ordered SnSi1.5Ge1.5C (Cm) | r²SCAN (remark: doubtful: it includes the strain energy of another functional's geometry) | ΔE_f 0.34 eV/atom
InGa2N3 (I-4m2), C substituting for N (next to 4 Ga), under +2% of biaxial strain in the (001) plane (on the ordered crystal's own axes), 6.67% C | LDA (remark: doubtful: the moment doesn't fit the electron count, so bands are partly filled on this k-mesh) | net magnetic moment of the simulation cell (spin only) 0.704 Bohr magnetons | maximum local spin moment 0.214 Bohr magnetons
ordered In0.5Ga0.5Se (R3m) | LDA | Voigt–Reuss–Hill shear modulus 18.40 GPa | VRH Young's modulus 46.75 GPa | elastic constant C11 82.49 GPa | elastic constant C12 25.65 GPa | elastic constant C13 17.48 GPa | elastic constant C33 40.57 GPa
W2MoSi6 (Fmmm), neutral Si vacancy (next to 3 Mo, 5 Si and 2 W), 27-atom cell, from the pure elements | r²SCAN | formation energy E_f 2.80 eV
beta-GaN, tin dopant on a gallium site, 1 in 16 | GGA-PBEsol (remark: doubtful) | net magnetic moment of the simulation cell (spin only) 0.382 Bohr magnetons | maximum local spin moment 0.032 Bohr magnetons
ferroelectric LiTaO3 (R3c), Ru substituting for Ta, 1 in 8 | GGA-PBE | net magnetic moment of the simulation cell (spin only) 3 Bohr magnetons | maximum local spin moment 1.404 Bohr magnetons
TiVSi4 (F222), (110)-oriented surface, 4.1 Å film | GGA-PBE | average DOS within approximately ±0.2 eV of the Fermi level 0.669 states/eV per atom
O3-type NaCrS2 (R-3m) | AM05 | maximum local spin moment 3.039 Bohr magnetons [lab value: ordered moment 3 μB (O3-type layered, rhombohedral, for Cr, quoted experimental value)]
InN (F-43m), (110)-oriented surface, 7.1 Å film | HSEsol | valence band maximum below the vacuum level 6.01 eV
B20 CoSi (P213), (001) surface, 8.8 Å film | rSCAN | workfunction 4.60 eV [lab value: CoSi (P213): work function 4.87 eV (polycrystal)]
HfSSe (P3m1), two-dimensional crystal, 3 layers | LDA | cleavage energy E_cl 0.27 J/m²
AlAg (P4/mmm), neutral Ag-on-Al antisite (next to 12 Al), 24-atom cell, Ag-rich | GGA-PBE (remark: doubtful) | formation energy E_f 0.14 eV